Calculated properties

Formula	Symmetry	Case	Theory	Remark	V/N [Å³ per atom]	experiment
Cd4STe3	Amm2	-	DFT-LDA	-	30	-
YFCl2	P63/mmc	-	rVV10	-	21	-
Cd2 Mg2 S1 Se2 Te1	Amm2	-	PET-OMat-S (machine-learned potential)	-	29	-
S8 Ta1 V2 W1	Pmm2	+0.8% biaxial strain in the (010) plane	r2SCAN+D3(BJ)	-	18	-
Hf1 Mo4	R3̄m	-	GGA-PBEsol	-	16	-
Cs2PbBr2At2	I4/mmm	at 1.5 GPa	HSE	-	46	-
Hf2B3C	Imm2	-	HSE	-	10	-
Mg1 Sr1 Zn2	Amm2	-	MACE-MPA-0 (machine-learned potential)	-	25	-
Hf1 Nb2	Cmcm	-	GGA-PBEsol	-	19	-
Cd2 O1 S1	P3m1	at 1 GPa	BLYP	-	22	-
Mo1 Nb1 Ru4	P6̄m2	-	r²SCAN	-	15	-
La1 O4 Y1	Cm	-	GGA-PBEsol	-	14	-
P8 Si5 Sn1	Pm	-	PET-MAD-S 1.6 (machine-learned potential)	doubtful: the cells may differ in a second way, such as a distortion that only some of them made, so their differences needn't come from the stated change	23	-
Cu3 La2 Pd1	Pmm2	-	PET-OMat-S (machine-learned potential)	-	21	-
MgZnSn2Sb4	I-4	at 4.5 GPa	GGA-PBEsol	-	30	-
Zn3MoN4	Pmn21	-1% biaxial strain in the (001) plane	r2SCAN+SOC	-	12	unstrained Zn3MoN4 (Pmn21): volume = 12.33 Å³/atom (295 K, diffraction)
Cd2Sn3O8	C2/m	at 1.5 GPa	HSE	-	13	-
barium aluminum sulfide (BaAl₂S₄)	I422	-	GGA-PBEsol	-	25	-
Ag1 Au2 Cu1 Sc2	I4/mmm	-	r²SCAN	-	18	-
Hf1 S1 Se1	P2/m	-	PET-OMat-S+D3(BJ) (machine-learned potential)	-	23	-
famatinite Cu₃SbS₄	-	+2.4% biaxial strain in the (100) plane	optB88-vdW	-	21	unstrained Cu3SbS4 (I-42m): volume = 19.49 Å³/atom (diffraction)
Mg1 Nb1 Ni2	P4/mmm	-	PET-OMat-S (machine-learned potential)	-	14	-
F3 I1 Pd1 Rb2	Amm2	-	optB88-vdW	-	23	-
Al1 Cl6 Cs2 K1	Fm3̄m	-	rev-vdW-DF2	-	30	-